First-principles data

1. CuSiC in F-43m, no. 216: GGA-PBEsol formation energy per atom 1.34 eV per atom
2. Cs3LaBr6 in Fm-3m, on the lattice of Cs3ErBr6: GGA-PBEsol average nearest-neighbor distance ⟨dNN⟩ 3.176 Å, average La-site bond length (6 nearest neighbors) 2.850 Å
3. ordered ZrGe0.5Si0.5O4 in I-4, no. 82: GGA-PBEsol (remark: doubtful) lattice parameter c 10.51 Å
4. ordered MoSe1.5Te0.5 in P3m1, no. 156: HSE06@PBE calculated band gap 0.81 eV; vs experiment: MoSe1.5Te0.5 (alloy, P63/mmc): optical gap = 1.42 eV (1 layer, photoluminescence peak)
5. mullite-type Bi2Al4O9, -0.75% equibiaxial strain in (001): GGA-PBEsol directionally averaged hole effective mass (harmonic mean) 1.892 m₀, energy relative to the unstrained structure 1.184 meV atom⁻¹, mean in-plane stress σ∥ (positive = tensile) -1.805 GPa
6. CsTlI2 in P-3m1, no. 164: PET-MAD-S 1.6 (machine-learned potential) (remark: without LO-TO splitting) highest-frequency Γ mode without LO–TO splitting 70 cm^-1
7. Ag5InPO6 in P312, no. 149, in the Ag5InAsO6 lattice: GGA-PBEsol density of states within about 0.4 eV of the Fermi energy 0.158 states/eV per atom
8. LiBS2 in I-42d, no. 122: PET-OMat-S+D3(BJ) (machine-learned potential) formation energy per atom -0.94 eV per atom
9. AlAs in P6_3mc, no. 186, in the AlP lattice: HSE06@PBE calculated minimum vertical band gap 2.901 eV; vs experiment: unstrained AlAs (F-43m): smallest direct gap = 3.01 eV (300 K)
10. FePb2TaO6 in Fm-3m, no. 225: GGA-PBE (remark: not the ground state) cell parameter a 8.077 Å, mass density 9.418 g cm⁻³, average nearest-neighbor distance ⟨dNN⟩ 2.176 Å, d_min(O–first shell) 2.001 Å, longest O bond length in the first coordination shell 2.037 Å
11. zinc-blende Si0.5Ge0.5: GGA-PBEsol incompressibility 77 GPa
12. AlFe3O6 in R3, no. 146: PBE+U magnetization M 0.50 μ_B/atom
13. tetragonal BaTiO3 in P4mm, no. 99: GW (G0W0 from LDA) calculated band gap 3.40 eV; vs experiment: band gap = 3.26 eV (tetragonal, 298 K)
14. ZnSiO3 in R32: MACE-MPA-0 (machine-learned potential) (remark: without LO-TO splitting) highest-frequency Γ mode without LO–TO splitting 784 cm^-1
15. Ti4CoNi3Si4 in Pm, +2% biaxial strain in the (001) plane: GGA-PBE longest Si bond length in the first coordination shell 2.684 Å, relative change in the (001) interplanar spacing -1.447 %
16. SnPbGe2 in P-4m2: GGA-PBEsol (remark: doubtful) density of states within about 0.2 eV of the Fermi energy 0.138 states/eV per atom
17. ZrTi2O6 in C222, no. 21, pressurized to 1.5 GPa: rigid-ion Morse (force field) volume 21.4 Å³/atom
18. AuCuSn8 in C222, +1% uniaxial strain along [100]: GGA-PBEsol longest Au bond length in the first coordination shell 2.906 Å, strain averaged over the two transverse directions -0.366 %
19. MnFe5Ni6 in P4/mmm, no. 123, -2% equibiaxial strain in (001): GGA-PBEsol (remark: doubtful) energy relative to the unstrained structure 9.524 meV atom⁻¹
20. AlN in F-43m, no. 216: r2SCAN0 calculated band gap 5.71 eV; vs experiment: band gap = 5.34 eV (zincblende)
21. NbMo2ReS8 in P-6m2, no. 187, (0001) biaxial strain, ε∥ = -2.25%, ε⊥ = 0: PBE+D3(BJ) density of states within about 0.4 eV of the Fermi energy 0.407 states/eV per atom, maximum atom-resolved spin moment 0.001 Bohr magnetons, energy relative to the unstrained structure 13.54 meV atom⁻¹, mean in-plane stress σ∥ (positive = tensile) -4.977 GPa
22. Cs2SnGeCl6 in P4/mmm: PET-MAD-S 1.6 (machine-learned potential) formation energy per atom -1.58 eV per atom
23. ordered W0.25Mo0.75O2 in P-6m2, no. 187, -2% strain applied along the [1-100] axis: rev-vdW-DF2 CBM effective mass 0.66 m₀
24. HfZr2CN2 in P3m1, no. 156: PET-OMAD-S (machine-learned potential) formation energy per atom -1.68 eV per atom
25. ordered PbZnS1.5Se0.5 in P3m1, no. 156: GGA-PBEsol volume 26.2 Å³/atom
26. 14H-SiC in P3m1, no. 156: Tersoff (force field) volume 9.8 Å³/atom; vs experiment: volume = 10.35 Å³/atom (diffraction)
27. ordered Hf0.25Zr0.75S0.5Se1.5 in Pm, no. 6, +1.5% strain applied along the [010] axis: GFN1-xTB (tight binding) (remark: doubtful: it relaxed to a cell whose proportions differ from the given one's by over 8%) volume 24.2 Å³/atom
28. zinc-blende GaBi in F-43m, no. 216, pressurized to 1 GPa: rSCAN volume 31.5 Å³/atom
29. TiNbN2 in Pmm2, no. 25: GGA-PBEsol density of states within about 0.2 eV of the Fermi energy 0.603 states/eV per atom, average Fermi velocity 2.877 10⁵ m/s, Hill-averaged shear modulus GH 185.7 GPa, Hill Young's modulus EH 462.0 GPa, VRH Poisson's ratio 0.244, isotropic aggregate VP 8.886 km s⁻¹
30. B2 RuAl, under uniaxial strain of +2.4% in the [110] direction, other dimensions fixed: GGA-PBEsol density of states within about 0.2 eV of the Fermi energy 0.796 states/eV per atom, average Fermi velocity 5.544 10⁵ m/s, energy relative to the unstrained structure 8.715 meV atom⁻¹, uniaxial normal stress (compression negative) 8.377 GPa
31. AlBP2 in C2/m, at 4 GPa: rev-vdW-DF2 longest B bond length in the first coordination shell 2.166 Å, volume change -3.610 %
32. Bi4O4TeSe in Cmmm, +2% uniaxial strain along [010], other dimensions held: r²SCAN average nearest-neighbor distance ⟨dNN⟩ 2.551 Å, d_min(Te–first shell) 3.402 Å, longest Te bond length in the first coordination shell 3.948 Å